First-principles data

[GGA-PBEsol] CPb (space group #166): formation energy per atom = 1.00 eV per atom
[GGA-PBEsol] AuInSn (space group P3m1) (remark: doubtful: it includes the strain energy of another functional's geometry): formation energy per atom = -0.12 eV per atom
[r2SCAN+rVV10] MoSeTe (space group Pm) (remark: doubtful: it includes the strain energy of another functional's geometry): formation energy per atom = -0.44 eV per atom
[PET-MAD-S 1.6 (machine-learned potential)] PtHgIn (space group P3m1), P3m1 order with 33% unlike pairs: formation energy per atom = -0.32 eV per atom
[LDA] ordered In0.5Ga0.5S (space group #123): formation energy per atom = -0.55 eV per atom
[revTPSS] ordered TiHg0.5Cd0.5 (space group #225) (remark: doubtful: it includes the strain energy of another functional's geometry): formation energy per atom = -0.01 eV per atom
[GGA-PBEsol] CoSi (space group #225): formation energy per atom = 0.02 eV per atom [experiment: CoSi (P213): formation enthalpy = -100.4 kJ/mol (298 K)]
[r²SCAN] ordered Sn0.5Ge0.25Si0.25 (space group #160): formation energy per atom = 0.20 eV per atom
[MACE-MPA-0 (machine-learned potential)] D023 Al3Zr: formation energy per atom = -0.48 eV per atom [experiment: formation enthalpy = -206 kJ/mol, or -0.535 eV per atom (at 298 K, by solution calorimetry)]
[LDA] ordered PbTi0.5Hf0.5O3 (space group #25): formation energy per atom = -2.71 eV per atom
[MACE-MPA-0 (machine-learned potential)] HfO4Ta (space group #65): formation energy per atom = -3.19 eV per atom
[GGA-PBEsol] In2N7Sc5 (space group #12): formation energy per atom = -1.42 eV per atom
[MACE-MPA-0 (machine-learned potential)] LaSn2 (space group #65): formation energy per atom = -0.68 eV per atom
[GGA-PBE] CoIrSi2 (space group #26): formation energy per atom = -0.62 eV per atom
[GGA-PBE] LiO3Sn (space group #99): formation energy per atom = -1.10 eV per atom
[GGA-PBEsol] ordered BaZr0.5Ti0.5O3 (space group #123): formation energy per atom = -3.27 eV per atom
[WC] InLiO8W2 (space group #3) (remark: doubtful: it includes the strain energy of another functional's geometry): formation energy per atom = -2.12 eV per atom
[r²SCAN] kappa-AlCFe3 (remark: doubtful: it includes the strain energy of another functional's geometry): formation energy per atom = 0.01 eV per atom
[GGA-PBE] HfTa (space group #166): formation energy per atom = 0.17 eV per atom
[PET-OMat-S+D3(BJ) (machine-learned potential)] C2HfSi (space group #160): formation energy per atom = -0.03 eV per atom
[PBE+U] VMn3O6 (space group Cmmm): formation energy per atom = -2.00 eV per atom
[TPSS] ordered ZrSi0.5Ge0.5 (space group #47) (remark: doubtful: it includes the strain energy of another functional's geometry): formation energy per atom = -0.64 eV per atom
[LDA] Pd3P (space group I-4): formation energy per atom = -0.49 eV per atom
[LDA] Al2C2GeSc2 (space group #160) (remark: doubtful: it includes the strain energy of another functional's geometry): formation energy per atom = 0.08 eV per atom
[r2SCAN+rVV10] BiGaSe2Te (space group #160) (remark: doubtful: it includes the strain energy of another functional's geometry): formation energy per atom = -0.36 eV per atom
[LDA] B5AlN3Sb3 (space group Pm) (remark: doubtful: it includes the strain energy of another functional's geometry): formation energy per atom = 0.14 eV per atom
[LDA] ScSe (space group F-43m) (remark: doubtful: it includes the strain energy of another functional's geometry): formation energy per atom = -1.28 eV per atom
[GGA-PBE] Bi2CaMn (space group #119) (remark: doubtful: it includes the strain energy of another functional's geometry): formation energy per atom = -0.29 eV per atom
[GGA-PBE] ordered HfS1.5Se0.5 (space group #156) (remark: doubtful: it includes the strain energy of another functional's geometry): formation energy per atom = -1.58 eV per atom
[LDA] CuAlO2 (space group P4mm): formation energy per atom = -1.61 eV per atom
[revTPSS] ReSnTe4 (space group #187) (remark: doubtful: it includes the strain energy of another functional's geometry): formation energy per atom = 0.10 eV per atom
[GGA-PBEsol] C7GeSi6Sn2 (space group #156): formation energy per atom = 0.24 eV per atom